First-principles data

| formula | space group | case | functional | remark | ω_max(Γ) [cm^-1] | measured |
|---|---|---|---|---|---|---|
| TaSiC2 | No. 186 | - | r²SCAN | without LO-TO splitting | 722 | - |
| TaNbVN3 | No. 156 | - | SevenNet-l3i5 (machine-learned potential) | without LO-TO splitting | 855 | - |
| spinel cadmium chromium sulfide | No. 227 | +2.25% biaxial strain in the (001) plane | GGA-PBE | without LO-TO splitting | 357 | unstrained CdCr2S4 (cubic spinel, Fd-3m): highest zone-centre phonon = 396 cm⁻¹ (single crystal, Raman scattering) |
| Sn2GeSe6 | - | sheet, +1.5% biaxial strain in its plane | GGA-PBEsol | without LO-TO splitting | 268 | - |
| LuScAlN3 | No. 44 | - | PET-OMat-S+D3(BJ) (machine-learned potential) | without LO-TO splitting | 625 | - |
| ZrTiSiN | No. 160 | - | LDA | without LO-TO splitting | 583 | - |
| BaSrPt2As2 | No. 164 | - | PET-OMAD-S (machine-learned potential) | without LO-TO splitting | 213 | - |
| ordered Mg0.5Zn0.5O | No. 166 | +0.8% biaxial strain in the (0001) plane | GGA-PBEsol | without LO-TO splitting | 527 | - |
| ordered Hf0.5Zr0.5N | No. 123 | +2% biaxial strain in the (001) plane | SevenNet-l3i5 (machine-learned potential) | without LO-TO splitting | 465 | - |
| antimony telluride (Sb2Te3) | No. 166 | -1.5% biaxial strain in the (0001) plane | LDA | without LO-TO splitting | 177 | unstrained Sb2Te3 (rhombohedral layered tetradymite type, R-3m): highest zone-centre phonon = 165.3 cm⁻¹ (single crystal, 300 K, Raman spectroscopy) |
| Mg2CdZn2Se5 | No. 44 | - | r²SCAN | without LO-TO splitting | 336 | - |
| ScAlO3 | C2/m | +1.6% biaxial strain in the (001) plane, other dimensions held | GGA-PBEsol | without LO-TO splitting | 753 | - |
| In3PAs2 | No. 186 | - | GFN1-xTB (tight binding) | without LO-TO splitting | 340 | - |
| α-cristobalite silica | - | - | rigid-ion Morse (force field) | without LO-TO splitting | 1086 | highest zone-centre phonon = 1196 cm⁻¹ (powder, infrared spectroscopy) |
| magnesium tin nitride (MgSnN2) | No. 156 | - | SevenNet-l3i5 (machine-learned potential) | without LO-TO splitting | 599 | - |
| SiSSe | No. 156 | - | PET-OMat-S+D3(BJ) (machine-learned potential) | without LO-TO splitting | 513 | - |